DFT results

At the PET-MAD-S 1.6 (machine-learned potential) level, barium zinc fluoride in Cmc21 shows a cell volume per atom of 14.8 Å^3/atom. In experiments on it, the volume is 14.81 Å³/atom (100 K, diffraction). At the PBE+D3 level, ordered CuGa0.5Al0.5O2 in P2/m (pressurized to 5 GPa) shows a cell volume per atom of 10.4 Å^3/atom. According to DFT (PBEsol), ordered PbTe0.5Se2.5 in C2/c has a cell volume per atom of 28.1 Å^3/atom. At the DFT (PBEsol) level, Zr3CN2 in C2/m (C2/m-ordered, unlike-pair fraction 44%) shows a cell volume per atom of 12.1 Å^3/atom. According to DFT (PBEsol), manganese disulfide in Fd-3m (ε_[111] = -0.75%, uniaxial) has a cell volume per atom of 17.0 Å^3/atom. As measured, unstrained MnS2 (Pa-3) has a volume of 18.76 Å³/atom (diffraction). According to WC, ordered AgGa0.5Al0.5S2 in I-4 (+1.6% biaxial strain parallel to (001)) has a cell volume per atom of 21.2 Å^3/atom. At the PET-OMAD-S (machine-learned potential) level, matlockite (PbFCl) in P4/nmm (at 4 GPa) shows a cell volume per atom of 18.6 Å^3/atom. In experiments on PbFCl (P4/nmm) at ambient pressure, the volume is 20.32 Å³/atom (diffraction). At the revPBE+D3(BJ) level, Al6GaAs5Sb2 in R3m shows a cell volume per atom of 24.0 Å^3/atom. At the rVV10 level, FeVP2S6 in C2 (pressurized to 2 GPa) shows a cell volume per atom of 18.5 Å^3/atom. According to PET-OMAD-S (machine-learned potential), corundum-type gallium oxide (ε_[11-20] = -1.2%, uniaxial) has a cell volume per atom of 9.7 Å^3/atom. Experimentally, unstrained Ga2O3 (C2/m) has a volume of 10.44 Å³/atom (273 K, diffraction). According to SevenNet-l3i5 (machine-learned potential), Pt3FeB2 in Fmm2 (remark: doubtful: it relaxed to a cell whose proportions differ from the given one's by over 8%) has a cell volume per atom of 11.9 Å^3/atom. According to r2SCAN meta-GGA, niobium dicarbide in P6/mmm has a cell volume per atom of 9.3 Å^3/atom. According to SevenNet-l3i5 (machine-learned potential), NiPtSi2 in Pmn21 (-0.8% biaxial strain parallel to (100)) has a cell volume per atom of 13.7 Å^3/atom. At the DFT (PBEsol) level, Ni5Ge3 in C2/c (ε_[001] = +1%, uniaxial) shows a cell volume per atom of 12.0 Å^3/atom. At the rev-vdW-DF2 level, ordered Sn0.5Ge0.5Se0.5Te0.5 in Pmc21 shows a cell volume per atom of 27.8 Å^3/atom. At the SevenNet-0 (machine-learned potential) level, FeMn2CSn in P4/mmm shows a cell volume per atom of 11.9 Å^3/atom.